Simulation summary

With DD-RSH-CAM, we obtain for rhombohedral tetraaluminium tricarbide a calculated band gap of 2.32 eV. As measured, Al4C3 (R-3m) has a band gap of 3.0 eV (approximate value).
With HSE06 hybrid DFT, we obtain for BaSr3O4 (Pm-3m) a calculated band gap of 3.91 eV.
Calculations on double perovskite Pb2MgTeO6 (Fm-3m) with HSE06+D3 yield a magnetic moment of 0.00 μB/atom.
Calculations on the (211) surface of Ta5Ga3 (I4/mcm) with r2SCAN meta-GGA yield a surface energy of 2.51 J/m2.
With RPA, on RPBE's structures, we obtain for a (0 1 1)-oriented surface of Tm2PdGe (P21/m) an adsorption energy of CO in the RPA of -1.24 eV.
With HSE06 hybrid DFT, we obtain for In2TiO5 (Pnma) a complexity factor of the electrons in HSE06 of 1, an electron mass in HSE06, in the lightest direction of 0.30 mₑ, an electron mass in HSE06, in the heaviest direction of 0.36 mₑ, a least vertical distance from the electrons' band to the next, near its edge, in HSE06 of 0.79 eV, an assured complexity factor of the electrons in HSE06 of 1 and an assured density-of-states mass of the electrons in HSE06 of 0.32 mₑ.
Calculations on a (1 0 0)-oriented surface of Hf15RuO32 (P1) with r2SCAN meta-GGA yield a surface energy of 1.87 J/m2.
Calculations on InMo4O6 (P4/mbm) with HSE06 hybrid DFT yield a magnetic moment of 0.09 μB/atom.
Calculations on Sc2BiTe (P63/mmc) with r2SCAN meta-GGA yield a calculated band gap of 0.00 eV.
Calculations on rock-salt BaO (Fm-3m) with RPA on RPBE's orbitals, for r²SCAN's lowest face yield a surface energy by the RPA of 0.46 J/m².
With r2SCAN meta-GGA, we obtain for HfTiO4 (P21212) a bulk modulus of 219 GPa. Experiment gives HfTiO4 (columbite-type (alpha-PbO2), disordered cations, Pbcn) a bulk modulus of 147 GPa (ceramic, 300 K, high-pressure x-ray diffraction).
Calculations on CeNiB4 (I4/mmm) with r2SCAN meta-GGA yield a bulk modulus of 198 GPa.
Calculations on AgZn2InS4 (I-4) with DD-r²SCANH with spin-orbit coupling yield a calculated band gap of 2.52 eV. Measurements on Ag0.5In0.5ZnS2 (alloy) find an optical gap of 1.95 eV (solid solution of ZnS and AgInS2).
Calculations on Cu3FeS4 (P3m1) with r2SCAN meta-GGA yield a bulk modulus of 82 GPa.
With r2SCAN meta-GGA, we obtain for HgGa4Sb4Te (R3m) (remark: no self-trapped carrier was found) a hole self-trapping energy of 0.00 eV.
With HSE06 hybrid DFT, we obtain for ErWB4 (Pbam) (remark: 4f levels left out) a calculated band gap of 0.42 eV.